DFT results

Mg2Cd2STe3 in Pmm2
functional: rVV10+SOC
calculated direct gap E_g,dir: 0.735 eV

CuGaSeTe in I212121, +0.8% biaxial strain in the (100) plane
functional: DFT-r2SCAN
calculated direct gap E_g,dir: 0.474 eV
expt.: CuGaSeTe (I-42d): band gap = 1.4 eV (film, optical transmittance and reflectance)

γ-H4NBr, uniaxially strained by +0.75% along [100]
functional: PBEsol+D3
calculated direct gap E_g,dir: 4.736 eV

In5P3Sb2 in R3m
functional: HISS
calculated direct gap E_g,dir: 0.308 eV
harmonic average of the effective mass of holes over crystal directions: 0.126 m_0